Calculated properties

When a 2D sheet of 1T-PtSe₂ (2 ML) is calculated with r2SCAN, the VBM depth below vacuum is 5.26 eV.
We ran PET-OMat-S (machine-learned potential) on the (110) surface of PtInGa [F-43m] (8.7 Å film) and found that its surface energy per unit area is 0.69 J m⁻².
We ran RPBE on ZnMgO₂ [No. 166] (+2.4% biaxial strain in the (0001) plane ({111} of the parent cubic lattice)) and found that its calculated largest E_g near the Fermi energy is 2.630 eV and its calculated gap between the highest occupied and lowest unoccupied levels is 2.630 eV. As measured, Mg0.5Zn0.5O (alloy) has a band gap of 4.5 eV (film, metastable solid solution).
When TiWMoHfO₈ [No. 47] is calculated with PBE (remark: doubtful: the cell and its end members may not have kept one structure), the energy of mixing ΔE_mix (reference states: HfW₂TiO₈ and HfMo₂TiO₈, both in space group Pmmm) is -4.923 meV atom⁻¹.
We ran PBEsol on the (010) surface of PdAg2ZnAl4 [Amm2] (5.9 Å film) and found that its D(E) averaged from about 0.2 eV below to about 0.2 eV above E_F is 0.293 states/eV per atom.
When a 2D sheet of SnZrS₂Se₂ [No. 6] (1 monolayer) is calculated with LDA (remark: doubtful: it includes the strain energy of another functional's geometry), the E_form is -0.85 eV per atom.
We ran PBEsol on RbBSe₃ (010) [No. 14] (12.3 Å thick film) and found that its VBM depth below vacuum is 3.80 eV.
We ran PBE on BiLiO₃ (112̄0) [No. 167] (5.5 Å thick film) and found that its calculated energy band gap is 0.43 eV. Measurements on bulk BiLiO3 (Pccn) find an optical gap of 1.7 eV (diffuse reflectance).
We ran MACE-MPA-0 (machine-learned potential) on W₂VSi₆ [No. 12] and found that its volume per atom is 13.3 Å³ per atom.
We ran PW91 on a (001) film of ScLuO3 (about 12 Å thick (on the ordered crystal's own axes), with S for the outermost O) and found that its VBM depth below vacuum is 5.65 eV.
We ran PBE+D3(BJ) on a 2D sheet of hexagonal GaTe (1 monolayer) and found that its cleavage energy is 0.31 J m⁻².
We ran PBEsol+D3(BJ) on a (110) slab of CdTe (approximately 9 Å thick, with S on the outermost Te sites) and found that its VBM depth below vacuum is 5.52 eV.
When Zn₂Ge₂AsP₃ [No. 5] is calculated with SevenNet-l3i5 (machine-learned potential), the volume per atom is 21.2 Å³ per atom.
When KSb₂ [No. 227] is calculated with PBEsol, the unit-cell parameter a is 9.104 Å.
When SnMg₂ [No. 189] is calculated with AM05, the D(E) averaged from about 0.2 eV below to about 0.2 eV above E_F is 0.425 states/eV per atom.
We ran PBE on NiFeB₂ (010) [No. 26] (7.8 Å thick film) (remark: doubtful: it includes the strain energy of another functional's geometry) and found that its surface energy per unit area is 2.69 J m⁻².
We ran PBEsol on a neutral interstitial hydrogen atom in GaFeLuO₄ [No. 160] (28-atom host supercell, chemical potentials taken from the elemental phases) (remark: doubtful: it includes the strain energy of another functional's geometry) and found that its E_form is 0.08 eV.
We ran PBEsol on Sn₂Li₅ [No. 166] and found that its D(E) averaged from about 0.2 eV below to about 0.2 eV above E_F is 0.167 states/eV per atom.
We ran PET-MAD-S 1.6+D3(BJ) (machine-learned potential) on Sc₂O₃ [No. 164] and found that its volume per atom is 10.9 Å³ per atom. In experiments on Sc2O3 (Ia-3), the volume is 11.96 Å³/atom (diffraction).
When Al₂Sc₄YN₇ [No. 8] is calculated with PBEsol, the volume per atom is 10.9 Å³ per atom.
We ran GLLB-SC on α-NaFeO2-type HfSrN₂ (112̄0) (8.2 Å thick film) and found that its calculated energy band gap is 1.98 eV.
We ran PET-OMat-S (machine-learned potential) on FeNi₃ (100) [No. 139] (3.5 Å thick film) and found that its surface energy per unit area is 2.42 J m⁻².
When a niobium-for-tungsten substitution in MoW₂Si₆ [No. 69] (1 out of 6) is calculated with LDA, the D(E) averaged from about 0.4 eV below to about 0.4 eV above E_F is 0.178 states/eV per atom.
We ran PBE on Ga₂AlIn₃N₆ [No. 8] and found that its effective mass of electrons is 0.11 m0.